iridium platinum germanide Ir3PtGe4 in Pm, neutral interstitial germanium (Ge_i), supercell size: 32 atoms / HSE12s / density of states within about 0.4 eV of the Fermi level: 0.130 states/eV per atom
Sr4In2Au6Sn3Ge5 in Fmm2 / r²SCAN+SOC / density of states within about 0.4 eV of the Fermi level: 0.265 states/eV per atom
PtAu15 intermetallic in P-6m2 / r2SCAN / density of states within about 0.4 eV of the Fermi level: 0.307 states/eV per atom
PdSn4 in C2/m / r2SCAN / density of states within about 0.4 eV of the Fermi level: 0.430 states/eV per atom
Co2P2O7 in C2/m / PBEsol / density of states within about 0.4 eV of the Fermi level: 0.544 states/eV per atom / spin polarisation near the Fermi level: -99.58 % / largest spin moment on one atom: 2.614 μB
MgTiFe4 in F-43m, neutral Ti-on-Mg antisite, 24-atom cell / PBEsol (remark: doubtful) / density of states within about 0.4 eV of the Fermi level: 0.868 states/eV per atom / spin polarisation near the Fermi level: 2.34 % / net spin moment of the cell: 20.81 μB / largest spin moment on one atom: 1.595 μB
Mg6CrMnO8 in P4/mmm, neutral Mg vacancy (site 1 of 3), 32-atom cell / PBEsol / density of states within about 0.4 eV of the Fermi level: 0.072 states/eV per atom / spin polarisation near the Fermi level: 97.64 % / net spin moment of the cell: 16 μB / largest spin moment on one atom: 4.003 μB
Ag2InSe2S in Cc, gallium at the indium position (Ga_In), 1-in-6 replacement / HSE06 / density of states within about 0.4 eV of the Fermi level: 0.458 states/eV per atom
Ti3Pd5 in Ibam / PBEsol (remark: doubtful: it relaxed to a cell whose proportions differ from the given one's by over 8%) / density of states within about 0.4 eV of the Fermi level: 0.785 states/eV per atom
NbPd14Ag intermetallic in P4/mmm, neutral palladium-site vacancy (V_Pd) (site 3 of 5), supercell size: 32 atoms / PBEsol / density of states within about 0.4 eV of the Fermi level: 1.110 states/eV per atom
In2B2As3Sb in Cm, neutral indium antisite on the antimony site (In_Sb), supercell size: 48 atoms / N12 / density of states within about 0.4 eV of the Fermi level: 0.147 states/eV per atom
Fe3Ge in Pm-3m / LDA / density of states within about 0.4 eV of the Fermi level: 1.133 states/eV per atom / spin polarisation near the Fermi level: -50.04 % / largest spin moment on one atom: 1.984 μB [observed: ordered moment = 2.2 μB (for Fe, by magnetisation measurements)]